Calculated properties

N replacing C (N_C) (site 3 of 3) in Ti5RuAlC3 [No. 160] (substitution level 1/12) was studied in r2SCAN+rVV10, where its electronic density of states near the Fermi level (within about 0.4 eV) equals 0.440 states/eV per atom.
Within MACE-MPA-0 (machine-learned potential), Ca2NBr (11-20) [No. 166] (film thickness 7.3 Å) is found to have an E_surf of 0.8 J/m2.
Within WC, Sb replacing Sn (Sb_Sn) (site 1 of 2) in Ba2AuSn3 [No. 69] (substitution level 1/12) is found to have an electronic density of states near the Fermi level (within about 0.4 eV) of 0.378 states/eV per atom.
Within HSE06, a neutral O vacancy (site 2 of 2) in CaTi4O8 [R-3m] (26-atom cell) is found to have an electronic density of states near the Fermi level (within about 0.4 eV) of 0.243 states/eV per atom.
Ru replacing Co (Ru_Co) in BaCoGa6 [No. 123] (substitution level 1/4) was studied in r2SCAN+rVV10, where its electronic density of states near the Fermi level (within about 0.4 eV) equals 0.471 states/eV per atom.
S replacing O (S_O) in Ba2ScSbO6 [No. 225] (substitution level 1/24) was studied in SevenNet-l3i5 (machine-learned potential), where its substitution energy equals 3.8 eV.
Within LDA, wurtzite MnTe (11-20) (film thickness 8.9 Å) (remark: not the ground state) is found to have a calculated energy gap of 0.0 eV. As measured, MnTe (P63mc) has a band gap of 2.5 eV (film, 100 nm, Tauc plot from transmittance and reflectance).
K4IBrCl2F4 [No. 38] was studied in AM05 (remark: doubtful: it includes the strain energy of another functional's geometry), where its ΔHf equals -1.8 eV per atom.
Within PBEsol, La2IrPd (110) [No. 123] (film thickness 10.1 Å) is found to have an electron work function of 2.7 eV.
Tl replacing In (Tl_In) in In2CuMnS4 [No. 121] (substitution level 1/8) was studied in vdW-DF2 (remark: doubtful: it includes the strain energy of another functional's geometry), where its substitution energy equals -0.1 eV.
YAgSn (10-10) [No. 186] (film thickness 12.1 Å) was studied in r2SCAN, where its E_surf equals 1.4 J/m2.
Within BEEF-vdW, Ni2ZrGe2 (100) [No. 139] (film thickness 3.8 Å) is found to have an electron work function of 4.5 eV.